Computed values

orthorhombic TiWSi4 in Amm2 | SevenNet-0 (machine-learned potential) | Hill-averaged shear modulus G_H: 48.31 GPa | E_VRH: 132.6 GPa
hexagonal BN in P-6m2 | HSE06 | theoretical energy gap: 5.7 eV; vs experiment: optical gap 6.04 eV (deep-UV cryogenic micro-photoluminescence of the exciton)
orthorhombic HfZr2GeO8 in Amm2 | SCAN (remark: doubtful) | hole effective mass (harmonic mean over directions): 1.613 m0
orthorhombic MgZnO2 in Pmn21, +1.6% biaxial strain in the (001) plane, other dimensions held | GGA-PBE | ε(0): 8